Computed values

## LaN (No. 194)
AM05 results
E_f: -1.3 eV atom⁻¹
measured: LaN (Fm-3m): formation enthalpy = -316.9 kJ/mol (powder, 298 K, oxide melt solution calorimetry)

## MnCuGa (No. 194), +1.6% (11-20) biaxial strain
r2SCAN results
total magnetic moment per atom: 1.2 μ_B/atom

## SiO2 (No. 9), -0.8% (010) biaxial strain
PBEsol results
εs: 4
measured: unstrained SiO2 (amorphous, silica glass): static permittivity = 3.8 (298 K)

## ordered Li3Sb0.5As0.5 (No. 164), 2/2 SL
PBEsol results
volume: 18 Å^3/atom